formula & space group & system & observed & theory & remark & calculated band gap [eV] \\
\hline
tetragonal GeO₂ & - & +1.5% shear strain between [001] and [110] & unstrained GeO2 (rutile, P42/mnm): band gap = 4.6 eV & HSE12s & - & 4.66 \\
CuIrBa₂ & R3m & +1.5% biaxial strain in the (0001) plane & - & r2SCAN+SOC & - & 0.00 \\
ZnBeSe₂ & Pna2₁ & at 3 GPa & - & WC & - & 2.58 \\
CdSb2 & Pna21 & - & - & rev-vdW-DF2 & - & 0.49 \\
Ga2AlPSb2 & P3m1 & +2% biaxial strain in the (10-10) plane, other dimensions held & - & HISS & doubtful & 0.24 \\
Al₂GaN₃ & P6₃mc & +1% biaxial strain in the (0001) plane, other dimensions held & Al2GaN3 (alloy, P63mc): band gap = 4.87 eV (film, optical transmittance and reflectance) & SCAN+rVV10 & - & 3.59 \\
TiSnO4 & I41/amd & on the lattice of HfSnO4 & - & PBEsol+DMFT & - & 4.36 \\
CaAuCuSi2 & I-4m2 & on the lattice of CaNiCuSi2 & - & HSE06 & - & 0.00 \\